## 3R-niobium(IV) sulfide (space group R3m, #160), 2D sheet, 3 monolayers
PBE+D3(BJ) results
work function: 6.09 eV

## hexagonal indium(II) telluride (space group P6₃/mmc, #194), 2D sheet, 3 monolayers
r2SCAN+D3(BJ) results
ionization energy: 5.12 eV

## body-centered cubic elemental tantalum, (1 1 1) slab, 5.7 Å thin film
GGA-PBE results
remark: doubtful: it includes the strain energy of another functional's geometry
surface energy: 2.74 J/m2
experiment: Ta (bcc, Im-3m): mean surface energy 2.9 J/m² (value for 0 K)

## Cs2PtC2 (space group P-3m1), Cu substituting for Pt, 1 in 6
GGA-PBE results
remark: doubtful: the moment doesn't fit the electron count, so bands are partly filled on this k-mesh
computed widest gap near the Fermi level: 0.927 eV
computed gap between filled and empty levels: 0.000 eV

## In2AlP2As (space group P3m1), neutral In vacancy (next to 1 As and 3 P), 24-atom cell
GGA-PBEsol results
remark: doubtful
net spin moment of the cell: 0.003 μB
largest spin moment on one atom: 0.001 μB

## tetragonal Hf₂Ge (space group I4/mcm, #140), neutral Ge-site vacancy (V_Ge), 24-atom host supercell, Hf-rich regime
MACE-MPA-0 (machine-learned potential) results
formation energy: 1.04 eV

## melilite-type La₂Si₃N₄O₃, (1 0 0) slab, 7.8 Å thin film
r²SCAN results
ionization energy: 3.97 eV

## trigonal ScGaN₂ (space group P3m1, #156), (112̄0) slab, 5.0 Å thin film
GGA-PBEsol results
electron affinity: 2.90 eV

## WMoS4 (space group P-3m1), neutral W vacancy, 36-atom cell
rVV10 results
mean outward shift of the defect site's first shell of neighbours: -0.001 Å
largest shift of a host atom: 0.333 Å

## byströmite (magnesium antimonate), (1 0 0) slab, 9.4 Å thin film
GGA-PBEsol results
electron affinity: 6.43 eV

## SnZnTeSe (space group R3m), sheet, 2 layers
LDA results
cleavage energy: 1.10 J/m2

## hexagonal lead monosulfide (space group P6₃mc, #186), (101̄0) slab, 3.6 Å thin film
PET-OMAD-S (machine-learned potential) results
remark: doubtful
surface energy: 0.39 J/m2

## α-germanium(II) selenide, 2D sheet, 1 monolayer
LDA results
electron affinity: 3.94 eV
experiment: GeSe (Pnma): electron affinity 4.27 eV (ionisation energy less the band gap)

## β-nickel monoaluminide, (1 1 0) slab, 8.1 Å thin film
GGA-PBE results
work function: 4.67 eV
experiment: work function 4.8 eV (single crystal, (110) face)

## Si2N2O (space group Cmc21), (010) surface, 5.5 Å film
r²SCAN results
ionization energy: 6.56 eV

## orthorhombic Rh₂Sn (space group Pnma, #62)
GGA-PBEsol results
lattice constant a: 5.516 Å
lattice constant b: 4.198 Å
lattice constant c: 8.025 Å
density: 11.60 g/cm³
mean distance to the nearest neighbour: 2.647 Å
shortest distance between two atoms: 2.636 Å
experiment: a = 5.52, b = 4.221, c = 8.209 Å (diffraction, on the paper's own axes)